[DFT-PBEsol] AlMo2Nb (#225): density of states at the Fermi level = 0.872 states/eV per atom, mean Fermi velocity = 4.203 10⁵ m/s
[PBE+D3(BJ)] ordered AlTe0.25Se0.625S0.125 (#6): hole mass (harmonic mean over directions) = 0.411 m_e
[DFT (r2SCAN)] FH2Sc (#123): lowest optical phonon at the zone centre (negative if imaginary) = -125.1 cm⁻¹
[DFT-PBE] ordered Zr0.5Ti0.5SSe, atomically thin sheet: electron affinity = 5.5 eV
[DFT-PBEsol] AlCl3, sheet, +1% biaxial strain in its plane: calculated smallest direct gap = 5.406 eV
[r²SCAN+D4] willemite-II silicon nitride (#220), [001]–[110] shear strain: +2.25%: energy relative to the unstrained cell = 3.528 meV/atom, shear stress = 5.282 GPa
[DFT (LDA)] germanium selenide (#72) (remark: doubtful: it includes the strain energy of another functional's geometry): energy relative to the rocksalt structure = 123.9 meV/atom
[DFT-PBEsol] AlAuS2 (#123), +1% equibiaxial strain in (010): density of states within about 0.4 eV of the Fermi level = 0.330 states/eV per atom
[SevenNet-0 (machine-learned potential)] InN4Sc2Y (#139), uniaxial strain ∥ [110]: -2.4%: volume = 13 Å³ per atom
[SevenNet-l3i5 (machine-learned potential)] LaO6PbSn2 (#155): volume = 15 Å³ per atom
[DFT-PBE] ordered Sc0.5Ga0.25Al0.25N (#160), external pressure of 3 GPa: lowest optical phonon at the zone centre (negative if imaginary) = 111.7 cm⁻¹, mean electronic relative permittivity = 9.051, long-wavelength refractive index (mean over directions) = 3.009
[GFN1-xTB (tight binding)] Mo3S4Se4Ti (#25), +3% equibiaxial strain in (010) (remark: doubtful: it relaxed to a cell whose proportions differ from the given one's by over 8%): calculated band gap = 0.0 eV
[DFT-PBE] gamma-TiCu (P4/nmm), +1.6% uniaxial strain along [100]: lattice constant c = 5.891 Å, density = 6.359 g/cm³, mean distance to the nearest neighbour = 2.614 Å, shortest distance from Ti to its first shell of neighbours = 2.649 Å, longest distance from Ti to its first shell of neighbours = 3.177 Å, mean transverse strain = -0.564 % [experiment: unstrained TiCu (θ-TiCu, P4/nmm): a = 3.118, c = 5.921 Å; unstrained TiCu (amorphous): density 6.25 g/cm³]
[rVV10] Pd (Fm-3m): elastic constant C44 = 61.21 GPa, Poisson's ratio (Hill average) = 0.386, longitudinal speed of sound in a polycrystal = 4.381 km/s, transverse speed of sound in a polycrystal = 1.891 km/s, elastic Debye temperature = 253.7 K [experiment: C44 72 GPa (fcc, 300 K), Poisson's ratio 0.39 (296 K, annealed), longitudinal speed of sound 4.68 km/s, transverse speed of sound 2.005 km/s (cubic, 0 K), Debye temperature 275 K (from elastic constants, elastic constants extrapolated to 0 K)]
[SevenNet-l3i5 (machine-learned potential)] zinc germanium nitride (#156) (remark: without LO-TO splitting): highest zone-center phonon frequency = 726 cm⁻¹ [experiment: ZnGeN2 (Pna21): highest zone-centre phonon 785.9 cm⁻¹ (single crystal, polarized micro-Raman)]
[PET-OMat-S (machine-learned potential)] Al3P2As (Imm2): lowest optical phonon at the zone centre (negative if imaginary) = 108.8 cm⁻¹
[DFT-PBEsol] ordered Ge2.5Si0.5N4 (#82), +2% equibiaxial strain in (001): energy relative to the unstrained cell = 7.270 meV/atom, mean in-plane stress, positive in tension = 5.364 GPa
[PET-OMat-S (machine-learned potential)] Rh3Ti (#221) (remark: without LO-TO splitting): highest zone-center phonon frequency = 212 cm⁻¹
[DFT-PBEsol] CsCl-type MgPd (#221) (remark: without LO-TO splitting): highest zone-center phonon frequency = 250 cm⁻¹
[GW (G₀W₀@PBE)] ordered Ga0.5Al0.5As (#160), -2.4% equibiaxial strain in (0001): calculated smallest direct gap = 2.112 eV
[DFT (r2SCAN)] ordered Na0.8Li0.2Br (#139): volume = 25 Å³ per atom
[SevenNet-0+D3(BJ) (machine-learned potential)] HfSi2N4 (Cc), at 4 GPa: volume = 11 Å³ per atom
[DFT-PBEsol] ZrHfO4 (P21/c) (remark: without LO-TO splitting): highest zone-center phonon frequency = 778 cm⁻¹
[PBEsol0] Mg2YVO6 (Cc), on the lattice of Mg2InVO6: calculated band gap = 4.3 eV [experiment: unstrained Mg2YVO6 (double perovskite): optical gap 2.9 eV]